crystal  space group  system  theory  remark  result  experiment
Nb14S5  Pnma  -  DFT-r2SCAN  without LO-TO splitting  top zone-centre optical mode 392 cm⁻¹  -
1:2 ordered perovskite barium cobalt tantalate  -  -  r2SCAN+U and HSE06  -  static dielectric constant ε$_{0}$ 28  static permittivity = 25 (ceramic, microwave frequency)
BiSF  Pnma  -  r2SCAN+rVV10  -  volume per atom 19 Å^3/atom  -
RbC$_{4}$N$_{5}$  P2$_{1}$/c  -  DFT-r2SCAN  -  maximum phonon frequency 2302 cm⁻¹; frequency of the highest longitudinal optical (LO) mode at the Γ point 2302 cm⁻¹; ⟨ω$_{ph}$⟩ 653 cm⁻¹; Debye temp. (from avg. phonon frequency) 1254 K; largest phonon band gap 786 cm⁻¹; zero-point energy (ZPE) 121.5 meV per atom  -
erbium orthotantalate  P2/c  -  DFT-r2SCAN  -  Froehlich coupling parameter of the electron polaron 3.36; electron polaron binding energy E$_{p}$ 248 meV; polaron-renormalized electron effective mass 4.1 m0; dimensionless Fröhlich hole–phonon coupling constant 3.60; polaron binding energy E$_{p}$ (holes) 267 meV; m* (hole polaron) 5.3 m0  -
SrSbO2F  P21/m  -  DFT-r2SCAN  -  mean Sr on-site force constant 124 N/m; mean Sb on-site force constant 318 N/m; mean O on-site force constant 187 N/m; mean F on-site force constant 60 N/m  -
ordered Hg$_{0.5}$Cd$_{0.5}$S  P3m1  hole carriers  HSE06 with spin–orbit coupling  -  Seebeck coefficient S at T = 600 K and doping concentration 1e+18 cm⁻³ 645 μV K⁻¹; Seebeck coefficient S at T = 600 K and doping concentration 1e+19 cm⁻³ 447 μV K⁻¹; Seebeck coefficient S at T = 600 K and doping concentration 1e+20 cm⁻³ 255 μV K⁻¹; Seebeck coefficient S at T = 600 K and doping concentration 1e+21 cm⁻³ 105 μV K⁻¹  -
Sr$_{2}$AlSiP  P2$_{1}$/m  conduction electrons  r2SCAN with spin–orbit coupling  The undoped crystal's own electrons and holes change the coefficient by 10 μV/K or more up to 10¹⁹ per cm³ at 600 K and up to 10²⁰ at 900 K, and the second set's often at heavier doping and lower temperature too. Those values, of which some even have their sign reversed, hang on the gap, and on giving electrons and holes the same relaxation time. r2SCAN usually makes a gap too narrow. HSE06 gives these bands a gap of 0.73 eV  Seebeck coefficient S at T = 600 K and doping concentration 1e+18 cm⁻³ -138 μV K⁻¹; Seebeck coefficient S at T = 600 K and doping concentration 1e+19 cm⁻³ -418 μV K⁻¹; Seebeck coefficient S at T = 600 K and doping concentration 1e+20 cm⁻³ -244 μV K⁻¹; Seebeck coefficient S at T = 600 K and doping concentration 1e+21 cm⁻³ -79 μV K⁻¹  -
WTeSe  C2/m  -  r2SCAN+rVV10  -  volume per atom 24 Å^3/atom  -
Tl$_{2}$Hg$_{2}$PdCl$_{8}$  C2/m  -  r2SCAN+rVV10  -  volume per atom 26 Å^3/atom  volume = 27.05 Å³/atom (diffraction)
lithium borocarbide  P6$_{3}$/mmc  T/K = 300  DFT-r2SCAN  -  κ$_{lat}$ 95 W m⁻¹ K⁻¹; lattice thermal conductivity κ$_{pure}$ of isotopically pure material 110 W m⁻¹ K⁻¹; κ$_{L}$ at 100 nm grain size 55 W m⁻¹ K⁻¹; lattice contribution to the thermal diffusivity 33 mm²/s; constant-volume heat capacity 2.87 MJ/(m³ K); anharmonic phonon line width in % of frequency (heat-capacity-weighted average) 0.70  -
Cs$_{2}$SrP$_{2}$O$_{7}$  C2/c  -  DFT-r2SCAN  without LO-TO splitting  top zone-centre optical mode 1120 cm⁻¹  -
minyulite (KAl$_{2}$(PO$_{4}$)$_{2}$F·4H$_{2}$O)  -  hole carriers  HSE06 with spin–orbit coupling  The holes are so heavy that they may hop rather than move in bands, which the calculation assumes  maximum PF/τ at 300 K 5.2 ×10¹⁰ W/(m K² s); maximum PF/τ at 600 K 5.7 ×10¹⁰ W/(m K² s); maximum PF/τ at 900 K 5.8 ×10¹⁰ W/(m K² s)  -
tellurium disulfide  C2  hole carriers  r2SCAN with spin–orbit coupling  -  Seebeck coefficient S at T = 600 K and doping concentration 1e+18 cm⁻³ 634 μV K⁻¹; Seebeck coefficient S at T = 600 K and doping concentration 1e+19 cm⁻³ 437 μV K⁻¹; Seebeck coefficient S at T = 600 K and doping concentration 1e+20 cm⁻³ 243 μV K⁻¹; Seebeck coefficient S at T = 600 K and doping concentration 1e+21 cm⁻³ 85 μV K⁻¹  -
GeAsP  P2$_{1}$  -  r2SCAN+rVV10 and r2SCAN  signs depend on the cell's orientation  piezoelectric tensor component e$_{14}$ 0.13 C m⁻²; piezoelectric tensor component e$_{16}$ 0.01 C m⁻²; piezoelectric tensor component e$_{21}$ -0.05 C m⁻²; piezoelectric tensor component e$_{22}$ -0.06 C m⁻²; piezoelectric tensor component e$_{23}$ -0.07 C m⁻²; piezoelectric tensor component e$_{25}$ 0.15 C m⁻²  -
ordered ZnSnSb$_{1.5}$As$_{0.5}$  C2  T/K = 300  r2SCAN+rVV10  -  κ$_{lat}$ 11 W m⁻¹ K⁻¹; lattice thermal conductivity κ$_{pure}$ of isotopically pure material 11 W m⁻¹ K⁻¹; κ$_{L}$ at 100 nm grain size 4.5 W m⁻¹ K⁻¹; lattice contribution to the thermal diffusivity 8.1 mm²/s; constant-volume heat capacity 1.35 MJ/(m³ K); anharmonic phonon line width in % of frequency (heat-capacity-weighted average) 1.1  -
MgInBr3  Pnma  -  r2SCAN+rVV10 and r2SCAN  -  centre of the most intense infrared absorption band 198 cm⁻¹; highest infrared intensity among the vibrational modes 275 km/mol; sum of IR intensities 1013 km/mol; maximum polar-mode LO frequency ω$_{LO}$ 297 cm⁻¹  -
normal spinel magnesium orthostannate  -  -  DFT-r2SCAN  -  centre of the most intense infrared absorption band 390 cm⁻¹; highest infrared intensity among the vibrational modes 2542 km/mol; sum of IR intensities 4280 km/mol; maximum polar-mode LO frequency ω$_{LO}$ 741 cm⁻¹  -
Sr$_{3}$Ag$_{2}$In$_{4}$  C2/m  -  DFT-r2SCAN  -  energy below which phonons contribute half of the electrical resistivity at 77 K 8.8 meV  -
HgAl2S4  Fd-3m  at 600 K  DFT-r2SCAN  -  κ$_{lat}$ 2.0 W m⁻¹ K⁻¹; lattice thermal conductivity κ$_{pure}$ of isotopically pure material 2.0 W m⁻¹ K⁻¹; κ$_{L}$ at 100 nm grain size 1.7 W m⁻¹ K⁻¹; lattice contribution to the thermal diffusivity 0.97 mm²/s; constant-volume heat capacity 2.04 MJ/(m³ K); anharmonic phonon line width in % of frequency (heat-capacity-weighted average) 5.3  -
Sc$_{2}$Ni$_{2}$Sn  P4/mbm  -  DFT-r2SCAN  -  temperature coefficient of resistivity at 300 K 0.36 % per K; specific electrical resistance at 77 K 4.3 uOhm cm; ρ$_{wire}$ (8 nm, 300 K, best of three axes) 18 uOhm cm; current-weighted carrier mean free path ℓ (300 K) 4.9 nm; Drude scattering time τ at 300 K 9.6 fs; Wiedemann–Franz electronic thermal conductivity at 300 K 27 W m⁻¹ K⁻¹  -
Sc$_{2}$InS  R3m  -  DFT-r2SCAN  -  temperature coefficient of resistivity at 300 K 0.36 % per K; specific electrical resistance at 77 K 5.9 uOhm cm; ρ$_{wire}$ (8 nm, 300 K, best of three axes) 41 uOhm cm; current-weighted carrier mean free path ℓ (300 K) 6.6 nm; Drude scattering time τ at 300 K 12 fs; Wiedemann–Franz electronic thermal conductivity at 300 K 22 W m⁻¹ K⁻¹  -
alpha-moly disilicide  I4/mmm  conduction electrons  HSE06 with spin–orbit coupling  -  Seebeck coefficient S at T = 900 K and doping concentration 1e+18 cm⁻³ 5 μV K⁻¹; Seebeck coefficient S at T = 900 K and doping concentration 1e+19 cm⁻³ 5 μV K⁻¹; Seebeck coefficient S at T = 900 K and doping concentration 1e+20 cm⁻³ 5 μV K⁻¹; Seebeck coefficient S at T = 900 K and doping concentration 1e+21 cm⁻³ -9 μV K⁻¹  -
YBi(PO4)2  I-4m2  electrons  HSE06 with spin–orbit coupling  -  maximum PF/τ at 300 K 12 ×10¹⁰ W/(m K² s); maximum PF/τ at 600 K 27 ×10¹⁰ W/(m K² s); maximum PF/τ at 900 K 36 ×10¹⁰ W/(m K² s)  -
Sr2Ca2P2O  I4/mmm  at 600 K  DFT-r2SCAN  -  intragrain lattice thermal conductivity along a for a grain size of 100 nm 1.8 W m⁻¹ K⁻¹; κ$_{L}$ ∥ b (within one 100 nm grain) 1.8 W m⁻¹ K⁻¹; κ$_{L}$ along c in a single 100 nm grain 1.3 W m⁻¹ K⁻¹  -
Zr$_{2}$RuPdSb$_{2}$  I-42d  conduction electrons  HSE06 with spin–orbit coupling  -  Seebeck coefficient S at T = 300 K and doping concentration 1e+18 cm⁻³ -511 μV K⁻¹; Seebeck coefficient S at T = 300 K and doping concentration 1e+19 cm⁻³ -315 μV K⁻¹; Seebeck coefficient S at T = 300 K and doping concentration 1e+20 cm⁻³ -138 μV K⁻¹; Seebeck coefficient S at T = 300 K and doping concentration 1e+21 cm⁻³ -39 μV K⁻¹  -
bismuth orthoniobate  Cmc2$_{1}$  hole carriers  HSE06 with spin–orbit coupling  -  maximum PF/τ at 300 K 22 ×10¹⁰ W/(m K² s); maximum PF/τ at 600 K 45 ×10¹⁰ W/(m K² s); maximum PF/τ at 900 K 51 ×10¹⁰ W/(m K² s)  -
Ti$_{2}$Ni$_{2}$AlSb  I-42d  -  HSE06 with spin–orbit coupling  -  undoped electrical conductivity over relaxation time at 600 K 0.0095 ×10¹⁸ per Ω m s; undoped electrical conductivity over relaxation time at 900 K 0.21 ×10¹⁸ per Ω m s  -
InMo$_{3}$Se$_{3}$  P6$_{3}$/m  conduction electrons  HSE06 with spin–orbit coupling  -  Seebeck coefficient S at T = 600 K and doping concentration 1e+18 cm⁻³ 2 μV K⁻¹; Seebeck coefficient S at T = 600 K and doping concentration 1e+19 cm⁻³ 1 μV K⁻¹; Seebeck coefficient S at T = 600 K and doping concentration 1e+20 cm⁻³ -6 μV K⁻¹; Seebeck coefficient S at T = 600 K and doping concentration 1e+21 cm⁻³ -23 μV K⁻¹  -
24R-carborundum  R3m  -  DFT-r2SCAN  -  constant-volume specific heat capacity at 298 K 0.660 kJ/(kg K)  -
Sc2WO6  P321  -  DFT-r2SCAN  -  first moment of the normalized scandium partial phonon density of states 261 cm⁻¹; first moment of the normalized tungsten partial phonon density of states 182 cm⁻¹; first moment of the normalized oxygen partial phonon density of states 454 cm⁻¹  -
Ba$_{4}$SbPO  I4mm  -  r2SCAN+rVV10 and r2SCAN  -  Froehlich coupling parameter of the electron polaron 1.36; electron polaron binding energy E$_{p}$ 31 meV; polaron-renormalized electron effective mass 0.35 m0; dimensionless Fröhlich hole–phonon coupling constant 1.67; polaron binding energy E$_{p}$ (holes) 38 meV; m* (hole polaron) 0.57 m0  -